Simulation summary

Co$_4$NiIrCu$_2$ (space group P2/m) was studied in PET-OMat-S (machine-learned potential), where its bulk modulus B$_0$ equals 188 GPa. Within r2SCAN+D3(BJ), Mg$_6$ZnS$_7$ (space group R$\bar{3}$m) (-1% [0001] uniaxial strain) is found to have a calculated band gap of 2.49 eV. Within MACE-MPA-0 (machine-learned potential), LaScTa2Se8 (space group Cm) is found to have a heat of formation of -1.01 eV atom⁻¹. Within DFT (PBE), InGa2Al2P5 (space group R3m) (+1.5% biaxial strain in the (11-20) plane) is found to have a harmonic average of the effective mass of holes over crystal directions of 0.282 m_e, a ΔE vs. the undeformed cell of 5.133 meV per atom and a mean in-plane stress σ$_∥$ (positive = tensile) of 2.388 GPa. Within HSE06+D3(BJ)-ATM, Mg$_2$CdZnO$_4$ (space group C2/m) (+2% biaxial strain parallel to (100), zero out-of-plane strain) is found to have a calculated lowest direct band-gap energy E$_{dir}$ of 2.825 eV. Within DFT (r2SCAN), AlNO4 (space group P3121) is found to have a calculated lowest direct band-gap energy E$_{dir}$ of 6.525 eV. Within DFT (PBE), cubic perovskite YAlO$_3$ (remark: doubtful: it includes the strain energy of another functional's geometry) is found to have a heat of formation of -3.14 eV atom⁻¹. When YAlO3 (perovskite, Pnma) is measured, the formation enthalpy is -1813.4 kJ/mol, or -3.7589 eV/atom (298 K). Within rev-vdW-DF2, Sn$_2$AsF (space group Pmn2$_1$) (under 1 GPa pressure) is found to have a lattice constant a of 3.977 Å, a unit-cell edge length b of 9.778 Å, a c of 5.047 Å, a crystallographic density D$_x$ of 5.607 g cm⁻³, an average nearest-neighbour interatomic distance of 2.510 Å and a shortest As–neighbor distance in the first coordination shell of 2.667 Å. Within DFT (PBE), In3AlP4 (space group P-43m) (+1.2% biaxial strain in the (001) plane) is found to have an electron band mass of 0.08 m_e. Within DFT (PBE), GaYO$_3$ (space group R$\bar{3}$c) is found to have a harmonic average of the effective mass of holes over crystal directions of 1.199 m_e. PbSi$_3$C$_2$Ge$_2$ (space group P3m1) was studied in PET-MAD-S 1.6 (machine-learned potential), where its volume equals 16.3 Å³/atom. CdZnSe2 (space group R3m) was studied in AM05, where its volume equals 25.9 Å³/atom. Within AM05, Ga3Zn (space group Pm-3m) is found to have a heat of formation of 0.03 eV atom⁻¹. Co$_2$AlNi (space group P$\bar{6}$m2) was studied in MACE-MPA-0 (machine-learned potential) (remark: without LO-TO splitting), where its maximum zone-center phonon frequency (no LO-TO splitting) equals 334 1/cm. alpha-GeTe (+2.4% [0001] uniaxial strain) was studied in DFT (PBEsol), where its ΔE vs. the undeformed cell equals 2.002 meV per atom and its uniaxial stress σ (positive in tension) equals 1.044 GPa. C (space group Fd-3m) (at 6 GPa) was studied in SCC-DFTB (tight binding), where its electron band mass equals 0.37 m_e. In experiments on C (diamond, Fd-3m) at ambient pressure, the electron mass is 0.386 m_e (single crystal, conductivity, time-resolved cyclotron resonance). HfTa (space group Cmmm) was studied in DFT (r2SCAN), where its calculated band gap equals 0.00 eV. auricupride (AuCu$_3$) (under 12 GPa pressure) was studied in PW91, where its volume equals 12.7 Å³/atom. In the lab, AuCu3 (Pm-3m) at ambient pressure shows a volume of 13.08 Å³/atom (diffraction). Pb2ZrTiO6 (space group Pmm2) was studied in RPBE, where its calculated lowest direct band-gap energy E$_{dir}$ equals 2.361 eV. Within DFT (PBEsol), Ba$_3$ZrTi$_2$O$_9$ (space group Pmm2) (+2% axial strain along [001] at fixed cross-section) is found to have an electron band mass of 0.72 m_e. Within DFT (PBEsol), In$_2$CS (space group R3m) is found to have a lowest zone-centre optic mode frequency (negative when imaginary) of 65.97 1/cm. Within DFT (PBEsol), a sheet of CdI2 (+1% biaxial strain in its plane) is found to have an average nearest-neighbour interatomic distance of 2.985 Å, a vertical height h between the lowest and highest atoms of 3.373 Å, a shortest Cd–neighbor distance in the first coordination shell of 2.985 Å and a maximum first-shell Cd–neighbour separation r$_{max}$ of 2.985 Å. NbWS$_4$ (space group P$\bar{6}$m2) ((0001) biaxial strain, ε = +0.8%) was studied in rev-vdW-DF2, where its lattice constant a equals 3.269 Å, its c equals 12.20 Å, its crystallographic density D$_x$ equals 5.953 g cm⁻³, its average nearest-neighbour interatomic distance equals 2.451 Å, its shortest W–neighbor distance in the first coordination shell equals 2.437 Å and its maximum first-shell W–neighbour separation r$_{max}$ equals 2.437 Å. Within DFT (PBE), an isolated sheet of Mo$_2$SSe$_3$ (uniaxial strain ε$_{xx}$ = +1%, x ∥ shortest lattice vector) (remark: doubtful) is found to have an ionization potential (IP) of 5.32 eV.